[GFN1-xTB (tight binding)] In6AlBN8 (#111): shear modulus (VRH average) = 37.50 GPa, E_VRH = 99.20 GPa, elastic stiffness coefficient c11 = 130.9 GPa, elastic stiffness coefficient c12 = 71.02 GPa, elastic stiffness coefficient c13 = 75.01 GPa, elastic stiffness coefficient c33 = 134.8 GPa
[PBE+D3(BJ)] ordered W0.5Mo0.5S2 (#6): volume per atom = 17.3 Å3/atom
[rigid-ion Morse (force field)] cubic barium zirconate (#221), -1.6% uniaxial deformation along [110]: volume per atom = 14.7 Å3/atom [experimental value: unstrained BaZrO3 (Pm-3m): volume 14.73 Å³/atom (diffraction)]
[LDA (VWN)] RuCo3Ge2Si2 (#8), (001) biaxial strain, ε = -3%: density of states within about 0.2 eV of the Fermi energy = 0.571 states/eV per atom